{"compound": "InBPAs", "space_group": "#25", "method": "MS-PBEl", "E_form [eV/atom]": 0.12}
{"compound": "K2PdClBr3", "space_group": "Amm2", "method": "r2SCAN+SOC", "volume [A^3/atom]": 32.7}
{"compound": "LaAuNiZn", "space_group": "R3m", "method": "PET-OMat-S (machine-learned potential)", "lowest zone-center optical phonon frequency (negative if imaginary) [cm^-1]": 88.13}
{"compound": "Li", "space_group": "Im-3m", "system": "+1.2% uniaxial strain along [001]", "method": "DFT (PBEsol)", "in-plane ρλ product [10⁻¹⁶ Ω m²]": 9.399, "ρ0λ along c [10⁻¹⁶ Ω m²]": 9.409, "energy relative to the unstrained structure [meV atom⁻¹]": -0.047, "axial stress under uniaxial loading (tensile positive) [GPa]": -0.042}
{"compound": "Ba4Y3LuO10", "space_group": "Cm", "method": "DFT (r2SCAN)", "largest normal-mode wavenumber at the simulation cell's Brillouin-zone center [cm^-1]": 647.7, "energy relative to the composition-weighted average of Ba₂Lu₂O₅ and Ba₂Y₂O₅ in their Ima2 forms [meV atom⁻¹]": -1.945}
{"compound": "lithium hydride", "space_group": "#160", "system": "-1.5% biaxial strain parallel to (0001)", "method": "rev-vdW-DF2", "volume [A^3/atom]": 8.0, "measured": "unstrained LiH (Fm-3m): volume = 8.16 Å³/atom (diffraction)"}
{"compound": "Sc₃In₃GaN₇", "space_group": "#160", "method": "DFT (PBEsol)", "volume [A^3/atom]": 11.5}
{"compound": "antiperovskite Li₃TeH", "method": "HSE12", "calculated direct gap Eg,dir [eV]": 4.832}
{"compound": "ScGeSbTe₄", "space_group": "#160", "system": "-1.5% biaxial strain parallel to (0001)", "method": "rVV10", "volume [A^3/atom]": 30.9}
{"compound": "TaAlB₄", "space_group": "#191", "method": "rVV10", "electronic density of states near the Fermi level (within about 0.2 eV) [states/eV per atom]": 0.131}
{"compound": "Fr₂Ga₂P₂O", "space_group": "#12", "method": "r2SCAN+D3(BJ)", "me* [m₀]": 0.30}
{"compound": "LaLuCu₂O₂Se₂", "space_group": "#99", "method": "MACE-MPA-0+D3(BJ) (machine-learned potential)", "volume [A^3/atom]": 16.4}
{"compound": "Ca₂Zn₂SiGe", "space_group": "#187", "method": "hybrid DFT (HSE06)", "incompressibility [GPa]": 55}
{"compound": "CsLuCdBr₆", "space_group": "#149", "method": "DFT (r2SCAN)", "E_form [eV/atom]": -1.88}
{"compound": "AuZn₂Ga", "space_group": "#160", "method": "PET-OMAD-S (machine-learned potential)", "E_form [eV/atom]": -0.08}
{"compound": "Nb₂TiSnS₈", "space_group": "#2", "method": "DFT (r2SCAN)", "remark": "doubtful: it includes the strain energy of another functional's geometry", "E_form [eV/atom]": -1.01}
{"compound": "ScTiSnN", "space_group": "#164", "method": "DFT (r2SCAN)", "calculated band gap Eg [eV]": 0.00}
{"compound": "tetragonal calcium tungstate", "system": "+0.75% biaxial strain parallel to (001)", "method": "RS-DDH", "calculated direct gap Eg,dir [eV]": 6.706}
{"compound": "tetragonal SRO", "space_group": "#140", "system": "ε_[001] = -1%, uniaxial", "method": "AM05", "magnetization M [μB per atom]": 0.31, "measured": "SrRuO3 (Pnma): net moment = 0.324 μB/atom (roughly, extrapolated to 0 K, by SQUID magnetometry, on a single crystal)"}
{"compound": "AlB₃N₃P", "space_group": "#160", "method": "MS-PBEl", "volume [A^3/atom]": 8.6}
{"compound": "SiGe", "space_group": "#12", "system": "under an applied pressure of 2 GPa", "method": "PET-MAD-S 1.6 (machine-learned potential)", "lowest zone-center optical phonon frequency (negative if imaginary) [cm^-1]": 77.85}
{"compound": "gallium monoxide", "space_group": "#71", "method": "PET-OMat-S (machine-learned potential)", "volume [A^3/atom]": 14.1}
{"compound": "TiTaSi", "space_group": "#129", "method": "DFT (PBEsol)", "volume [A^3/atom]": 16.2}
{"compound": "ZrAuCl6", "space_group": "P-1", "method": "rVV10", "lowest zone-center optical phonon frequency (negative if imaginary) [cm^-1]": 53.03}